First-principles data

* FeSi-type MnSi: revPBE V/N 11.7 Å³ per atom [experiment: volume = 11.82 Å³/atom (diffraction)]